{"formula": "InGaZnO4 with an amorphous structure", "case": "O atom (bonded to 2 In and 1 Zn at 1.88 to 2.10 Å), no defects, quench #3", "xc": "r2SCAN meta-GGA", "remark": "such values missed their lab check; a learned potential made the glass", "¹⁷O quadrupole coupling C_Q (eQV_zz/h) [MHz]": 5.02, "quadrupolar asymmetry": 0.38}
{"formula": "clean Ru(0001)", "case": "surface Ru atom (bonded to 9 Ru, and to C of the adsorbate; level with the adsorbate-free surface's top heavy atom; one of 6 alike) beside reacted GaMe3 (split into CH3Ga (on Ru) and 2 × CH3 (on Ru)), coverage = 0.99/nm2", "xc": "r2SCAN ΔSCF on r2SCAN+rVV10 geometries", "remark": "its lab check passed, but had no case like this; other products may be lower", "EB(Ru 3d5/2) (EF = 0, calibrated to one experimental line) [eV]": 279.78, "Ru 3d5/2 CLS relative to the substrate component [eV]": -0.21, "initial-state contribution to the substrate-referenced ruthenium 3d5/2 binding-energy shift [eV]": -0.17, "final-state (screening) contribution to the Ru 3d5/2 binding energy shift from the substrate line [eV]": -0.04}
{"formula": "isolated magnesium atom on a free-standing hexagonal BN monolayer with a quadruple vacancy, formed by removing one B atom and the three atoms bonded to it", "case": "adsorbed state, relaxed", "xc": "r2SCAN+rVV10", "electrons lost by Mg according to Bader charge analysis [e]": 0.23, "Hirshfeld moment on Mg [μ_B]": 0.00, "total magnetic moment [μ_B]": 0, "distance of closest approach between Mg and B atoms [Å]": 3.02}
{"formula": "diamond (carbon)", "case": "H interstitial, ground-state structure at each charge state q", "xc": "DD-r2SCAN", "lowest eigenvalue of the elastic dipole tensor in charge state 0 (positive for lattice expansion) [eV]": 3.5, "P2 (q = 0), elastic dipole tensor eigenvalue with P1 ≤ P2 ≤ P3 (positive for expansion) [eV]": 3.5, "largest principal value of the elastic dipole tensor in charge state 0 (positive for lattice expansion) [eV]": 36.2}
{"formula": "single F atom on a freestanding h-BN monolayer with one B vacancy", "xc": "RPBE-D3(0) on r2SCAN+rVV10 geometries", "remark": "r2SCAN+rVV10 missed the one such barrier measured; partly strain, at r2SCAN+rVV10's lattice constant", "E(TS) − E(sheet) − E(free atom) for passage through the sheet [eV]": -1.84, "energy relative to ½ F2 (at the transition state for passing through) [eV]": -0.86, "energy relative to an adatom on the pristine sheet (at the transition state for passing through) [eV]": -0.04}
{"formula": "SrAu5 intermetallic", "sg": "P6/mmm, no. 191", "xc": "r2SCAN meta-GGA", "unit-cell parameter a [Å]": 5.6658, "lattice constant c [Å]": 4.6032, "measured": "a = 5.627, c = 4.616 Å (diffraction)"}
{"formula": "layered hexagonal Al0.67Sc0.33N (layers constrained to be planar) co-doped with 8.33% Ca on the cation sublattice and 8.33% O on the anion sublattice", "case": "0 GPa, Al28Sc16Ca4N44O4 quasirandom supercell, single configuration", "xc": "HSE06 on r2SCAN+rVV10 geometries", "remark": "not checked against measurements", "ΔE relative to wurtzite [meV per formula unit]": 97.7}
{"formula": "t-ZrO2 (101) slab in vacuum (P42/nmc, 5 cation layers)", "case": "reference cell for hkl: 3.6 × 3.6 × 5.2 Å, adsorbate loading per face: 6 H2O per 45 Å²", "xc": "r2SCAN+rVV10", "remark": "not checked against measurements", "⟨dM–O⟩ for surface μ_3-O [Å]": 2.09, "average Bader charge of 3-fold coordinated surface O [e]": -1.29, "⟨dM–O⟩ for surface μ_4-O [Å]": 2.25, "average Bader charge of 4-fold coordinated surface O [e]": -1.33, "average M–OH bond length for surface OH coordinated to 1 cation [Å]": 2.13, "average Bader charge on surface OH species coordinated to 1 metal atom [e]": -0.69}
{"formula": "wurtzite Al0.75Sc0.25N in which Ti replaces 8.33% of the cations and C replaces 8.33% of the anions", "case": "0 GPa, Al32Sc12Ti4C4N44 quasirandom supercell, single configuration", "xc": "r2SCAN+rVV10", "effective CN of N": 3.8, "mean N bond length [Å]": 1.941, "effective CN of C": 4.0, "mean C bond length [Å]": 1.992}
{"formula": "dissociative ionization of gaseous TiCl(NH3) by electron impact to give TiCl + NH3⁺ + 2 e⁻", "xc": "ωB97M-V//ωB97X-D3(BJ)", "remark": "not checked against measurements; a ground state's spin is unsure", "thermochemical reaction threshold ΔE(0 K) [eV]": 11.14}
{"formula": "gaseous SiCl2(NH2)2⁻", "case": "doublet, anion of: diaminodichlorosilane", "xc": "ωB97X-D3(BJ)", "remark": "the ion is at best metastable", "central atom–ligand distance d(Si–Cl) [Å]": 2.321, "central atom–ligand distance d(Si–N) [Å]": 1.747, "Cl–Si–Cl valence angle [°]": 170, "∠Cl–Si–N [°]": 93, "N–Si–N valence angle [°]": 116}
{"formula": "Sr-substituted polar orthorhombic HfO2 with Sr on 6.25% of cation sites and 3.12% of the O sites vacant to compensate it", "case": "(001) film, -2% biaxial strain, Hf30Sr2O62 SQS cell, single domain, axis 1 = long axis, axis 3 ∥ P (fluorite reference)", "xc": "r2SCAN+rVV10", "e33 (clamped-ion) [C/m²]": 0.56, "relaxed-ion minus clamped-ion piezoelectric constant e33 [C/m²]": -1.53, "clamped-ion elastic stiffness constant c33 [GPa]": 442}
{"formula": "gas-phase reaction Be(OtBu)2 → Be(OH)(OtBu) + Me2C=CH2", "xc": "ωB97M(2)//PBE0-D3(BJ)", "remark": "not checked against measurements", "ΔrH(298 K) [kJ/mol]": 61.0}
{"formula": "silicon (100) surface (2×1) whose dimers each carry one hydrogen atom and one OH group, with all the groups on the same side of the row", "case": "Cl atom (bonded to Ta; one of 5 alike) of intact adsorbed TaCl5, coverage = 0.85/nm2", "xc": "HSE06 ΔSCF on r2SCAN+rVV10 geometries", "remark": "not checked against measurements", "ΔBE(Cl 2p3/2) vs. Cl bonded to Ta at 2.27 Å in TaCl5(g) [eV]": -2.80}
{"formula": "a-Al2O3 with a surface OH coverage of 7.2 per nm²", "case": "reaction [CH3S]* + Mo(CO)6 → [CH3S]Mo(CO)5* + CO at a full inhibitor layer of methanethiol (bound by MeSH + OH* → CH3S* + H2O; 4.5 per nm²), less one molecule per cell,, cell footprint 1.11 nm², gas pressure set to 10 Pa", "xc": "transition-state theory on optB88-vdW//r2SCAN+rVV10", "remark": "not checked against measurements; an unconfirmed saddle; one patch of a glass that a learned potential made; the slab has a lower form; with estimated vibrations", "Arrhenius activation energy of the reaction from the adsorbed state at 250 °C [eV]": 1.04, "log10 of the rate constant from the adsorbed state in s⁻¹ at 250 °C": 2.2, "log10(k_rev/s⁻¹) at 250 °C": 6.9, "log10 of the probability of reaction per gas-surface collision at 250 °C": -7.2}
{"formula": "H-terminated Si0.5Ge0.5(100)-(2×1) (one H per dimer atom)", "case": "reaction Ge-H* + SiMe3(NMe2) → Ge-SiMe3* + HNMe2 (SiMe3(NMe2) = (dimethylamino)trimethylsilane), cell footprint 1.22 nm², gas pressure set to 10 Pa", "xc": "transition-state theory on optB88-vdW//r2SCAN+rVV10", "remark": "r2SCAN+rVV10 missed its lab check on sticking probabilities; one random arrangement of the alloy", "lg(r_net / s⁻¹) per site, competing pathways excluded, T = 150 °C": -7.3, "lg(r_net / s⁻¹) per site, competing pathways excluded, T = 250 °C": -6.3, "lg(r_net / s⁻¹) per site, competing pathways excluded, T = 350 °C": -5.6, "lg(r_net / s⁻¹) per site, competing pathways excluded, T = 450 °C": -5.0}
{"formula": "zinc oxide (ZnO)", "case": "Zn-site Ga, 1×10²⁰ cm⁻³ of defects in the +1 charge state, neglecting phonon-carrier scattering", "xc": "PBEsol (partly with r2SCAN force constants) + T-matrix and Boltzmann transport", "remark": "the same calculation in r2SCAN missed its lab check on dopants that give free carriers; the defect's scattering is probably a little low", "average rate of phonon scattering by defects at 1.5 THz [ns⁻¹]": 0.52, "average rate of phonon scattering by defects at 2 THz [ns⁻¹]": 1.6, "average rate of phonon scattering by defects at 3 THz [ns⁻¹]": 11, "average rate of phonon scattering by defects at 4 THz [ns⁻¹]": 15}
{"formula": "dissociation of RhClBr2 into RhClBr and Br in the gas phase", "xc": "PBE0-D3(BJ)//ωB97X-D3(BJ)", "remark": "not checked against measurements; a ground state's spin is unsure", "bond cleavage energy at 0 K [eV]": 1.66}
{"formula": "amorphous In-Ga-Zn oxide (In:Ga:Zn = 2:1:1)", "case": "Ga atom (neighbours O at 1.83, 1.87 and 1.89 Å; H at 1.60 Å; nearest metal Ga at 3.14 Å; 1.6 Å from the defect) at interstitial H (charge -1; as H on metal; nearest metals Ga at 1.6 Å, In at 2.1 Å, Ga at 2.9 Å, Ga at 3.3 Å and Ga at 3.7 Å)", "xc": "LAK ΔSCF on r2SCAN geometries", "remark": "not checked against measurements; a learned potential made the glass; usually not the lowest form at this charge; includes a lasting rearrangement of the glass; without the cell's charged background, about 0.2 eV higher per unit of positive charge", "Ga 2p core-level binding energy shift relative to the Ga average in the defect-free film [eV]": -0.33}
{"formula": "magnesium oxide (MgO)", "sg": "Fm-3m, no. 225", "case": "tensile loading in the [111] direction, uniaxial stress state", "xc": "r2SCAN meta-GGA", "remark": "past the first instability in r2SCAN", "[1-10] lateral strain at a longitudinal tensile strain of 17.5% [%]": -0.6, "[1-10] lateral strain at a longitudinal tensile strain of 20% [%]": -0.4, "[1-10] lateral strain at a longitudinal tensile strain of 22.5% [%]": -0.1, "[1-10] lateral strain at a longitudinal tensile strain of 25% [%]": 0.1, "[1-10] lateral strain at a longitudinal tensile strain of 27.5% [%]": 0.4, "[1-10] lateral strain at a longitudinal tensile strain of 30% [%]": 0.8}
{"formula": "platinum (Pt)", "sg": "Fm-3m, no. 225", "case": "Pt-site S at the (111) ISF", "xc": "r2SCAN meta-GGA", "remark": "not checked against measurements; a lower structure may be missing; may be too low, as whole planes slid", "ΔE_seg (site adjacent to the fault plane, nearest position, negative = segregation favored) [eV]": -1.061}
{"formula": "XeF2 on amorphous SiO2 with 4.1 OH/nm²", "case": "coverage 0.69 per nm², reacted: split into XeF (on O) and F (on Si), 1 Xe-F bond opened", "xc": "HSE06-D3//r2SCAN+rVV10", "remark": "the same calculation in r2SCAN+rVV10 missed its lab check; one small patch, and a learned potential made the glass; the surface is metastable, as it has a lower form; other products may be lower", "reactive adsorption energy from the gas (negative if exothermic) [eV]": -1.07}
{"formula": "the gas-phase dissociative electron attachment e⁻ + i-C3F7I → CF3CICF3 + F⁻", "case": "parent molecule: heptafluoro-2-iodopropane", "xc": "ωB97M-V//ωB97X-D3(BJ)", "remark": "not checked against measurements", "thermochemical reaction threshold ΔE(0 K) [eV]": 1.12}
{"formula": "Ga2O3 with an amorphous structure", "case": "O atom (bonded to 3 Ga; 3.02 Å from the defect) at an O vacancy holding two H (charge +2; as one H on metal and a hydroxyl; the missing O was bonded to 3 Ga; nearest metals Ga at 1.8 Å, Ga at 1.8 Å, Ga at 2.6 Å, Ga at 3.1 Å and Ga at 3.5 Å)", "xc": "LAK on r2SCAN geometries", "remark": "such values missed their lab check; a learned potential made the glass", "¹⁷O quadrupole coupling C_Q (eQV_zz/h) [MHz]": 5.50}
{"formula": "hydrolysis of the Si–O bond in Si(OH)3-OGa(OH)2(H2O) (gallium silicate cluster model) by water in aqueous solution", "case": "model with 3 extra explicit waters, reacting associatively in pure water", "xc": "ωB97M-V/SMD//B3LYP-D4", "remark": "this method missed its lab check; includes the metal's uptake of water; the metal may hold too few waters; forms with a further bridge, which can be much lower, were left out", "electronic energy of the reactant complex relative to the isolated reactants [kJ/mol]": -78.8, "electronic energy change from the separated reactants to the first transition state (forming the Si-O bond) [kJ/mol]": -14.9, "electronic energy of intermediate 1 (adduct) referenced to the infinitely separated reactants [kJ/mol]": -18.0, "electronic energy of the hydrogen-transfer transition state (TS2) referenced to the infinitely separated reactants [kJ/mol]": 5.6, "electronic energy of the adduct intermediate IM2 with respect to the separated reactants [kJ/mol]": -30.8, "electronic energy of the silicon–oxygen bond cleavage transition state (TS3) referenced to the infinitely separated reactants [kJ/mol]": -11.6}
{"formula": "diffusion of indium atoms along the Σ9 coincidence-site-lattice symmetric tilt boundary (221)[1-10] in fcc copper", "xc": "DFT (PBEsol)", "remark": "the same calculation in r2SCAN missed its lab check", "migration energy of the In–vacancy pair on Cu sites along [1-10] [eV]": 0.87, "activation energy for migration of the In interstitial or interstitialcy along [1-10] [eV]": 0.53}
{"formula": "amorphous In-Ga oxide (In:Ga = 1:1)", "case": "O atom (bonded to 2 In and 2 Ga; 2.99 Å from the defect) at an O vacancy holding one H (charge +1; as H on metal; the missing O was bonded to 2 In and 2 Ga; nearest metals In at 2.2 Å, Ga at 2.4 Å, Ga at 2.4 Å, In at 2.8 Å and Ga at 3.4 Å)", "xc": "LAK on r2SCAN geometries", "remark": "such values missed their lab check; a learned potential made the glass", "¹⁷O quadrupole coupling C_Q (eQV_zz/h) [MHz]": 3.56}
{"formula": "perovskite (SrTiO3)_4 containing 1 substitutional Zr at Ti positions", "case": "(001) layer biaxially strained by +3%, P1 space group", "xc": "r2SCAN+rVV10", "remark": "not checked against measurements; for one orientation of the dopants; its symmetry isn't settled", "strain energy relative to the unstrained cell [meV per formula unit]": 90.0, "average biaxial stress (+ tensile, − compressive) [GPa]": 6.0}
{"formula": "Si3N4 on polar-face GaN", "case": "N atom (bonded to 2 Si at 1.75 to 1.78 Å and 1 Ga at 1.98 Å; 2.7 Å from the defect's centre; 1.3 Å into the amorphous Si3N4 from the interface at the Ga face (0001) of GaN) at an N vacancy (charge -1; 1.5 Å into the amorphous Si3N4 from the interface at the Ga face (0001) of GaN) in a stack", "xc": "HSE06 ΔSCF", "remark": "atoms' shifts narrowly missed their lab check; one small model of the interface; a bond of the stack has broken", "N 1s BE shift vs. the same atom without the defect [eV]": -2.24}
{"formula": "the reaction BHCl* → BH* + Cl* on Co(0001)", "xc": "harmonic transition-state theory on rev-vdW-DF2", "remark": "this method missed its lab check on barriers", "log10 of the forward rate constant in s⁻¹ at 200 °C": 7.6, "log10 of the forward rate constant in s⁻¹ at 300 °C": 8.4, "log10 of the forward rate constant in s⁻¹ at 400 °C": 9.0, "common logarithm of the rate constant of the back reaction in s⁻¹ per site, at 300 °C and unit coverages": 6.4}
{"formula": "pair of neutral Be and Sb atoms in vacuum", "case": "lowest state found, repulsive part of V(R), classical collision of moving Be with stationary Sb, lab-frame projectile energy", "xc": "scalar-relativistic r2SCAN", "remark": "not checked against measurements", "nuclear stopping power per unit atomic number density at 107 eV [eV Å²]": 34.8, "nuclear stopping power per unit atomic number density at 322 eV [eV Å²]": 56.7, "nuclear stopping power per unit atomic number density at 1074 eV [eV Å²]": 83.2, "nuclear stopping power per unit atomic number density at 3222 eV [eV Å²]": 103}
{"formula": "hydroxylated monoclinic HfO2(-111), with 2.3 terminal OH and 2.3 bridging OH per nm²", "case": "etch step *Hf + *OH + HI(g) → *Hf-I + H2O(g) (HI turning OH into H2O), 1.31 nm² cell", "xc": "r2SCAN+rVV10", "remark": "not checked against measurements; no saddle was found; the barrier from the intact adsorbed state is unknown", "barrier height measured from the initial state of the reaction path [eV]": 0.00, "highest overall barrier between any state and a later state, with the desorption step counted [eV]": 1.25}